Computed values

rSCAN run on Rh₃Ru (Pmmm) (remark: doubtful: it includes the strain energy of another functional's geometry) finished: enthalpy of formation = 0.02 eV per atom
DFT (r2SCAN) run on Cd₂Ga₂O₅ (R3m) finished: average volume per atom = 12.5 Å³ per atom
DFT-PBEsol run on GaAl2P3 (Pmn21) (remark: without LO-TO splitting) finished: maximum zone-center phonon frequency (no LO-TO splitting) = 450 cm^-1
hybrid DFT (HSE06) run on AlGa₂Ni₂ (P3̄m1), biaxial ε_∥ = -1%, (0001) plane finished: average volume per atom = 13.3 Å³ per atom
DFT-PBEsol run on Ga5PAs3Sb (R3m), +2.25% uniaxial strain along [11-20], other dimensions held finished: lowest optical phonon frequency at Γ (imaginary shown as negative) = 38.13 cm^-1
r²SCAN-L run on ScZr₃ (P4/mmm), cell parameters taken from YZr₃ finished: theoretical bandgap = 0.00 eV
optB88-vdW run on Y2IrNi3 (R-3m) finished: average DOS within approximately ±0.2 eV of the Fermi level = 0.909 states/eV per atom
PET-OMat-S+D3(BJ) (machine-learned potential) run on HgSSe₂Zn₂ (Imm2) finished: modulus of rigidity (Hill average) = 22.23 GPa, VRH Young's modulus = 59.37 GPa, Poisson's ratio (Voigt–Reuss–Hill average) = 0.335, longitudinal sound velocity v_l (polycrystalline) = 3.836 km/s, speed of sound (shear waves, polycrystal) = 1.909 km/s, θ_D from elastic constants = 222.2 K
DFT-PBEsol run on CuPd₄Si₃ (P4/mmm) finished: bulk modulus K = 176 GPa
PBEsol+DMFT run on MoS₄Se₂W₂ (P6̄m2) finished: largest persistent d-electron local moment in the paramagnet = 0.000 μ_B, largest instantaneous d-electron local moment = 1.758 μ_B
DFT-PBEsol run on N₆Ru₃Ta₂V (P6̄m2) (remark: without LO-TO splitting) finished: maximum zone-center phonon frequency (no LO-TO splitting) = 640 cm^-1
DFT-PBEsol run on Ba3SrGa4Si4 (P-6m2), -0.75% uniaxial strain along [0001] (remark: doubtful) finished: a = 8.415 angstrom, d_min(Ga–first shell) = 2.418 angstrom, d_max from Ga to its first coordination shell = 2.442 angstrom
DFT (r2SCAN) run on zinc-blende GaN (F-43m) finished: average volume per atom = 11.4 Å³ per atom; vs lab value: GaN (P63mc): volume 11.52 Å³/atom (diffraction)
DFT (LDA) run on AgInTe2 (R3m) finished: lowest optical phonon frequency at Γ (imaginary shown as negative) = 26.38 cm^-1
hybrid DFT (HSE06) run on HgK₂Te (Fm3̄m) finished: theoretical bandgap = 2.36 eV
PET-MAD-S 1.6 (machine-learned potential) run on Mo2Al3 (P4/m) (remark: without LO-TO splitting) finished: maximum zone-center phonon frequency (no LO-TO splitting) = 421 cm^-1